Simulation summary

crystal & space group & system & method & remark & static dielectric constant κ & measured \\
\hline
trigonal IKO6Pt & P312, no. 149 & biaxially strained by -0.75% in the (11-20) plane & DFT-PBEsol & - & 7.2 & - \\
trigonal Al4GaInP6 & P3m1, no. 156 & (0001) in-plane biaxial strain of -3%, no out-of-plane cell relaxation & DFT-r2SCAN & - & 9.9 & - \\
tetragonal Br4Cs2I2Ti & I4/mmm, no. 139 & - & DFT-r2SCAN & - & 7.8 & - \\
monoclinic AgF6V & C2/m, no. 12 & uniaxial strain ∥ [010]: +2%, transverse dimensions constant & DFT-PBEsol & doubtful & 7.9 & - \\
rhombohedral silver thioaluminate & R-3m, no. 166 & - & DFT-PBEsol & - & 10.2 & - \\
tetragonal CsO4Rb2Re & I-4, no. 82 & biaxially strained by +1.6% in the (001) plane & DFT-PBEsol & - & 9.7 & - \\
rhombohedral BaCsN3O6 & R3, no. 146 & - & r2SCAN+D4 & - & 6.0 & - \\
Ruddlesden–Popper O7Sr3Ti2 & - & - & r2SCAN+D3(BJ)-ATM & - & 103.5 & static permittivity = 57.9 (Ruddlesden-Popper n=2, ceramic, 300 K, dielectric measurement) \\
monoclinic AsMgPSn & Cc, no. 9 & - & DFT-PBEsol & doubtful & 13.2 & - \\
tetragonal H4KMgRb & I4mm, no. 107 & under 20 GPa pressure & PBEsol+D4 & - & 6.2 & - \\
tetragonal CdGeRb2Se4 & I-42m, no. 121 & - & r2SCAN+D3(BJ) & - & 7.9 & - \\
CsRbAl2S4 & C2 & -2% uniaxial strain along [010] & DFT-PBEsol & - & 8.5 & - \\
monoclinic CaO5Sn2 & C2/c, no. 15 & - & DFT-r2SCAN & - & 15.6 & - \\
rhombohedral aluminium monoxycarbide & R-3m, no. 166 & - & DFT-PBEsol & doubtful & 15.1 & - \\
rhombohedral NaRhTe2 & R-3m, no. 166 & - & DFT-PBEsol & doubtful & 25.7 & - \\
AlNbO4 & I-4m2 & started as I-4m2 & r2SCAN+D3(BJ) & - & 21.4 & AlNbO4 (C2/m): static permittivity = 12 (ceramic, microwave frequency) \\
cubic GeRhTa & F-43m, no. 216 & - & DFT-PBEsol & - & 26.6 & - \\
CdZn7Se2Te6 & Pmm2 & +0.8% biaxial strain in the (010) plane & DFT-PBEsol & doubtful & 11.8 & - \\
Ca2Ga4Se5S3 & P1 & - & DFT-r2SCAN & - & 11.9 & - \\
cubic caesium hexachlorogermanate & Fm-3m, no. 225 & - & DFT-PBEsol & - & 5.9 & - \\
trigonal magnesium selenide & P3m1, no. 156 & - & DFT-r2SCAN & - & 6.7 & - \\
triclinic K2Se3Sn & P-1, no. 2 & biaxially strained by -1% in the (001) plane & DFT-PBEsol & - & 8.9 & - \\
rhombohedral Ge2N4Sn & R3m, no. 160 & - & DFT-PBEsol & doubtful & 17.8 & - \\
rhombohedral ordered Na0.5K0.5H & R3m, no. 160 & - & DFT (LDA) & - & 10.2 & - \\
LiLa2C3O9F & P-6m2 & - & DFT-PBEsol & - & 22.0 & - \\
tetragonal Ba3Cu2O5S2Sc2 & I4/mmm, no. 139 & ε_[001] = -2.25%, uniaxial & DFT-r2SCAN & - & 21.6 & - \\
orthorhombic strontium trisulfide & Aea2, no. 41 & - & r2SCAN+D3(BJ) & doubtful & 11.1 & - \\
trigonal BeCd2S3 & P3m1, no. 156 & - & DFT-r2SCAN & - & 9.9 & - \\
orthorhombic ordered BaS0.2Se0.8 & Immm, no. 71 & uniaxial strain ∥ [010]: +2.4%, transverse dimensions constant & DFT-PBEsol & - & 15.6 & - \\
monoclinic O3Ra2Rb2 & C2/m, no. 12 & - & DFT-PBEsol & doubtful & 17.7 & - \\
moganite (silicon(IV) oxide) & - & biaxially strained by +1.5% in the (010) plane & DFT-r2SCAN & - & 4.3 & unstrained SiO2 (amorphous, vitreous silica): static permittivity = 4 \\
trigonal AlAs3Ga2 & P31m, no. 157 & - & DFT-PBEsol & doubtful & 13.8 & - \\